DFT results

monoclinic GeO₈P₂Sr [C2/m]; r²SCAN; lowest mode Grüneisen parameter among Γ-point phonons above 50 cm⁻¹ 0.14; mode Grüneisen parameter γ_i for the highest zone-centre optical mode 0.25; pressure derivative of the highest zone-centre vibrational frequency 3.97 cm⁻¹ per GPa; highest Γ-point phonon frequency without LO–TO splitting 1211 1/cm; frequency–pressure slope of the highest-lying Raman line 3.97 cm⁻¹ per GPa; bulk modulus under hydrostatic pressure 77 GPa
ZnIn2Te4 [I-4]; r²SCAN+rVV10; lowest mode Grüneisen parameter among Γ-point phonons above 50 cm⁻¹ -0.44; mode Grüneisen parameter γ_i for the highest zone-centre optical mode 1.18; Raman pressure coefficient ∂ω/∂p (highest-frequency Raman line) 6.80 cm⁻¹ per GPa; pressure derivative of the highest zone-centre vibrational frequency 6.80 cm⁻¹ per GPa; highest Γ-point phonon frequency without LO–TO splitting 182 1/cm; bulk modulus under hydrostatic pressure 32 GPa [measured: highest zone-centre phonon 171 cm⁻¹ (far-infrared reflectivity)]
ThCr2Si2-type SrCo2Si2 [I4/mmm]; r²SCAN; lowest mode Grüneisen parameter among Γ-point phonons above 50 cm⁻¹ 0.12; mode Grüneisen parameter γ_i for the highest zone-centre optical mode 0.54; pressure derivative of the highest zone-centre vibrational frequency 3.10 cm⁻¹ per GPa; highest Γ-point phonon frequency without LO–TO splitting 399 1/cm; Raman pressure coefficient ∂ω/∂p (highest-frequency Raman line) 3.10 cm⁻¹ per GPa; bulk modulus under hydrostatic pressure 69 GPa
B20 cobalt monosilicide [P2₁3]; r²SCAN; lowest mode Grüneisen parameter among Γ-point phonons above 50 cm⁻¹ 1.22; mode Grüneisen parameter γ_i for the highest zone-centre optical mode 1.68; pressure derivative of the highest zone-centre vibrational frequency 3.02 cm⁻¹ per GPa; highest Γ-point phonon frequency without LO–TO splitting 441 1/cm; Raman pressure coefficient ∂ω/∂p (highest-frequency Raman line) 3.02 cm⁻¹ per GPa; bulk modulus under hydrostatic pressure 246 GPa [measured: highest zone-centre phonon 420 cm⁻¹ (single crystal, infrared reflectivity)]
orthorhombic Co₂Ge₃Tb₃ [Cmcm]; r²SCAN; lowest mode Grüneisen parameter among Γ-point phonons above 50 cm⁻¹ 0.81; mode Grüneisen parameter γ_i for the highest zone-centre optical mode 1.29; pressure derivative of the highest zone-centre vibrational frequency 3.47 cm⁻¹ per GPa; highest Γ-point phonon frequency without LO–TO splitting 263 1/cm; Raman pressure coefficient ∂ω/∂p (highest-frequency Raman line) 3.47 cm⁻¹ per GPa; bulk modulus under hydrostatic pressure 98 GPa
CaGe(PO4)2 [C2/c]; r²SCAN; lowest mode Grüneisen parameter among Γ-point phonons above 50 cm⁻¹ 0.18; mode Grüneisen parameter γ_i for the highest zone-centre optical mode 0.31; pressure derivative of the highest zone-centre vibrational frequency 4.63 cm⁻¹ per GPa; highest Γ-point phonon frequency without LO–TO splitting 1221 1/cm; frequency–pressure slope of the highest-lying Raman line 4.63 cm⁻¹ per GPa; bulk modulus under hydrostatic pressure 82 GPa
tetragonal Co₂Si₂Y [I4/mmm]; r²SCAN; lowest mode Grüneisen parameter among Γ-point phonons above 50 cm⁻¹ 1.14; mode Grüneisen parameter γ_i for the highest zone-centre optical mode 2.21; pressure derivative of the highest zone-centre vibrational frequency 5.84 cm⁻¹ per GPa; highest Γ-point phonon frequency without LO–TO splitting 409 1/cm; Raman pressure coefficient ∂ω/∂p (highest-frequency Raman line) 5.84 cm⁻¹ per GPa; bulk modulus under hydrostatic pressure 155 GPa
LaPd2GeSb [P4/nmm]; r²SCAN+rVV10; lowest mode Grüneisen parameter among Γ-point phonons above 50 cm⁻¹ 0.56; mode Grüneisen parameter γ_i for the highest zone-centre optical mode 2.26; Raman pressure coefficient ∂ω/∂p (highest-frequency Raman line) 4.49 cm⁻¹ per GPa; pressure derivative of the highest zone-centre vibrational frequency 4.49 cm⁻¹ per GPa; highest Γ-point phonon frequency without LO–TO splitting 228 1/cm; bulk modulus under hydrostatic pressure 115 GPa
MnP-type palladium monosilicide [Pnma]; r²SCAN; lowest mode Grüneisen parameter among Γ-point phonons above 50 cm⁻¹ 1.24; mode Grüneisen parameter γ_i for the highest zone-centre optical mode 1.42; pressure derivative of the highest zone-centre vibrational frequency 3.32 cm⁻¹ per GPa; highest Γ-point phonon frequency without LO–TO splitting 380 1/cm; Raman pressure coefficient ∂ω/∂p (highest-frequency Raman line) 3.32 cm⁻¹ per GPa; bulk modulus under hydrostatic pressure 162 GPa
tetragonal La₂Pt₄Si₃Zn [P4̄m2]; r²SCAN; lowest mode Grüneisen parameter among Γ-point phonons above 50 cm⁻¹ 1.49; mode Grüneisen parameter γ_i for the highest zone-centre optical mode 2.03; pressure derivative of the highest zone-centre vibrational frequency 4.90 cm⁻¹ per GPa; highest Γ-point phonon frequency without LO–TO splitting 352 1/cm; Raman pressure coefficient ∂ω/∂p (highest-frequency Raman line) 4.90 cm⁻¹ per GPa; bulk modulus under hydrostatic pressure 146 GPa
AgAl5S8 [F-43m]; r²SCAN; lowest mode Grüneisen parameter among Γ-point phonons above 50 cm⁻¹ 0.52; mode Grüneisen parameter γ_i for the highest zone-centre optical mode 1.35; pressure derivative of the highest zone-centre vibrational frequency 6.93 cm⁻¹ per GPa; highest Γ-point phonon frequency without LO–TO splitting 471 1/cm; Raman pressure coefficient ∂ω/∂p (highest-frequency Raman line) 6.93 cm⁻¹ per GPa; bulk modulus under hydrostatic pressure 92 GPa
tetragonal HfNi₂Si₃ [I4/mmm]; r²SCAN; lowest mode Grüneisen parameter among Γ-point phonons above 50 cm⁻¹ 1.07; mode Grüneisen parameter γ_i for the highest zone-centre optical mode 1.72; pressure derivative of the highest zone-centre vibrational frequency 4.69 cm⁻¹ per GPa; highest Γ-point phonon frequency without LO–TO splitting 482 1/cm; Raman pressure coefficient ∂ω/∂p (highest-frequency Raman line) 4.69 cm⁻¹ per GPa; bulk modulus under hydrostatic pressure 176 GPa
defect chalcopyrite Al₂HgS₄; r²SCAN; lowest mode Grüneisen parameter among Γ-point phonons above 50 cm⁻¹ 0.17; mode Grüneisen parameter γ_i for the highest zone-centre optical mode 1.01; pressure derivative of the highest zone-centre vibrational frequency 10.49 cm⁻¹ per GPa; highest Γ-point phonon frequency without LO–TO splitting 452 1/cm; Raman pressure coefficient ∂ω/∂p (highest-frequency Raman line) 10.49 cm⁻¹ per GPa; bulk modulus under hydrostatic pressure 44 GPa
tetragonal CoSi₄ [I4/mmm]; r²SCAN; lowest mode Grüneisen parameter among Γ-point phonons above 50 cm⁻¹ 0.75; mode Grüneisen parameter γ_i for the highest zone-centre optical mode 1.58; pressure derivative of the highest zone-centre vibrational frequency 5.04 cm⁻¹ per GPa; highest Γ-point phonon frequency without LO–TO splitting 487 1/cm; Raman pressure coefficient ∂ω/∂p (highest-frequency Raman line) 5.04 cm⁻¹ per GPa; bulk modulus under hydrostatic pressure 153 GPa
Ag2BeSiTe4 [I-4]; r²SCAN+rVV10; lowest mode Grüneisen parameter among Γ-point phonons above 50 cm⁻¹ 0.49; mode Grüneisen parameter γ_i for the highest zone-centre optical mode 1.76; Raman pressure coefficient ∂ω/∂p (highest-frequency Raman line) 14.66 cm⁻¹ per GPa; pressure derivative of the highest zone-centre vibrational frequency 14.66 cm⁻¹ per GPa; highest Γ-point phonon frequency without LO–TO splitting 438 1/cm; bulk modulus under hydrostatic pressure 53 GPa
tetragonal tungsten digermanide [I4/mmm]; r²SCAN; lowest mode Grüneisen parameter among Γ-point phonons above 50 cm⁻¹ 1.48; mode Grüneisen parameter γ_i for the highest zone-centre optical mode 1.48; pressure derivative of the highest zone-centre vibrational frequency 2.18 cm⁻¹ per GPa; highest Γ-point phonon frequency without LO–TO splitting 271 1/cm; Raman pressure coefficient ∂ω/∂p (highest-frequency Raman line) 2.18 cm⁻¹ per GPa; bulk modulus under hydrostatic pressure 185 GPa